alpha-Bi2O2(SeO3): calculated and measured properties

Volume: calculated: r2SCAN 16.19 Å³/atom; r2SCAN+D3 15.82 Å³/atom; PBE0 16.49 Å³/atom; HSE06 16.54 Å³/atom; HSE06+D3(BJ) 15.54 Å³/atom; r2SCAN+D3(BJ)-ATM 15.9 Å³/atom; PBE+D3 16.14 Å³/atom; B3LYP 17.38 Å³/atom; LDA 15.16 Å³/atom; HSE06+D3 15.54 Å³/atom; PBE 17.02 Å³/atom; BLYP 18.09 Å³/atom; HSEsol 15.71 Å³/atom; PBEsol 15.89 Å³/atom | expt.: 15.91 Å³/atom (293 K, diffraction)
Formation energy: calculated: revPBE -0.992 eV/atom; PBE0 -1.079 eV/atom; PBE -1.121 eV/atom; SevenNet-l3i5+D3(BJ) (machine-learned potential) -1.204 eV/atom; HSE06+D3 -1.117 eV/atom; r2SCAN, corrected for spin-orbit coupling -1.082 eV/atom; revPBE+D3 -1.113 eV/atom; r2SCAN+D3 -1.235 eV/atom; r2SCANh -1.171 eV/atom; LDA -1.384 eV/atom; optPBE-vdW -1.296 eV/atom; HSE06 -1.065 eV/atom; PBEsol -1.182 eV/atom; r2SCAN -1.202 eV/atom | expt.: -959.49 kJ/mol, or -1.2431 eV/atom (formation enthalpy, 298.15 K, determinations scatter widely, none recommended, calorimetry)